First-principles data

We ran LDA on antifluorite Rb2S (space group Fm-3m) and found that its theoretical band gap Eg is 1.79 eV.

We ran PBEsol on FeAs2 (space group Pnnm) and found that its lattice parameter along the a axis is 5.251 Å, its b-axis lattice constant is 5.911 Å, its lattice parameter c is 2.842 Å, its volumetric mass density is 7.743 g/cm³ and its average nearest-neighbour interatomic distance is 2.328 Å. As measured, it has a = 5.301, b = 5.986, c = 2.882 Å (diffraction, on the paper's own axes) and a density of 7.4 g/cm³ (loellingite).

We ran GFN1-xTB (tight binding) on cubic BAs (space group F-43m) (+2.4% uniaxial strain along [111]) (remark: without LO-TO splitting) and found that its top zone-centre optical mode is 696 cm⁻¹. When unstrained BAs (zinc blende, F-43m) is measured, the highest zone-centre phonon is 697.7 cm⁻¹ (single crystal, Raman spectroscopy).

When trigonal VNbCN (space group P3m1, no. 156) is calculated with PBE (remark: doubtful: it includes the strain energy of another functional's geometry), the enthalpy of formation is -0.67 eV atom⁻¹.

When tetragonal Ge2Si (space group I4_1/amd, no. 141) (biaxial ε∥ = +3%, (001) plane) is calculated with PBEsol, the strain energy is 16.20 meV atom⁻¹ and the mean biaxial stress (tension positive) is 3.790 GPa.

We ran MACE-MPA-0 (machine-learned potential) on delta-titanium(II) hydride (space group Fm-3m, no. 225) (biaxial ε∥ = -1.5%, (001) plane) and found that its strain energy is 1.992 meV atom⁻¹ and its mean biaxial stress (tension positive) is -3.034 GPa.

We ran r²SCAN on tetragonal LaC2 (space group I4/mmm) and found that its lattice parameter along the a axis is 3.954 Å, its lattice parameter c is 6.575 Å, its volumetric mass density is 5.264 g/cm³ and its average nearest-neighbour interatomic distance is 1.739 Å. In the lab, LaC2 (I4/mmm) shows a = 3.939, c = 6.579 Å and a density of 5290 kg/m³ (CaC2 type).

When NiAs-type CuSn (space group P6_3/mmc, no. 194) ((0001) in-plane biaxial strain of +2.4%, no out-of-plane cell relaxation) is calculated with r²SCAN, the basal-plane ρλ is 8.665 10⁻¹⁶ Ω m², the ρλ product along [001] is 10.40 10⁻¹⁶ Ω m², the strain energy is 13.60 meV atom⁻¹ and the mean biaxial stress (tension positive) is 4.654 GPa.

We ran LDA on tetragonal Au2Y (space group I4/mmm, no. 139) (keeping the ScAu2 lattice) and found that its density of states N(E) averaged over approximately EF ± 0.2 eV is 0.322 states/eV per atom and its mean Fermi velocity ⟨vF⟩ is 6.954 10⁵ m/s.

When NbTa2C3 (space group I4/mmm) (on the lattice of ZrTa2C3) is calculated with PBEsol, the ρλ product along [001] is 21.53 10⁻¹⁶ Ω m².

When hexagonal La2O2S (space group P-3m1) (+2.4% biaxial strain in the (0001) plane, other dimensions held) is calculated with HSE06@PBE, the theoretical min. direct gap is 4.762 eV.

We ran r2SCAN+D3(BJ) on GaAlO3 (space group R3m) (-1% biaxial strain in the (0001) plane) and found that its mean atomic volume is 10.1 Å³/atom.

When tetragonal Zn2SSe (space group P-4m2, no. 115) (biaxial ε∥ = +3%, (001) plane) is calculated with PBEsol, the Hill-averaged shear modulus GH is 30.77 GPa, the Young's modulus (Voigt–Reuss–Hill average) is 79.74 GPa, the C11 is 113.9 GPa, the C12 is 31.41 GPa and the C13 is 53.93 GPa.

When cubic NaSbF6 (sodium antimony hexafluoride) (space group Fm-3m, no. 225) (under uniaxial strain of +3% in the [111] direction) is calculated with LDA, the strain energy is 0.690 meV atom⁻¹ and the σ_uniaxial (tensile > 0) is 0.286 GPa.

We ran r²SCAN on trigonal NbTiC (space group P3m1, no. 156) and found that its density of states N(E) averaged over approximately EF ± 0.2 eV is 0.944 states/eV per atom, its mean Fermi velocity ⟨vF⟩ is 2.704 10⁵ m/s, its direction-averaged ωp is 4.256 eV, its intraband plasma energy for polarisation parallel to the basal plane is 4.287 eV, its c-axis Drude plasma frequency is 4.194 eV and its ⟨ρλ⟩ (orientational average) is 8.432 10⁻¹⁶ Ω m².

When cubic calcium difluoride (under uniaxial strain of +1% in the [001] direction) is calculated with PBEsol, the mean atomic volume is 13.4 Å³/atom. In the lab, unstrained CaF2 (Fm-3m) shows a volume of 13.59 Å³/atom (298 K, diffraction).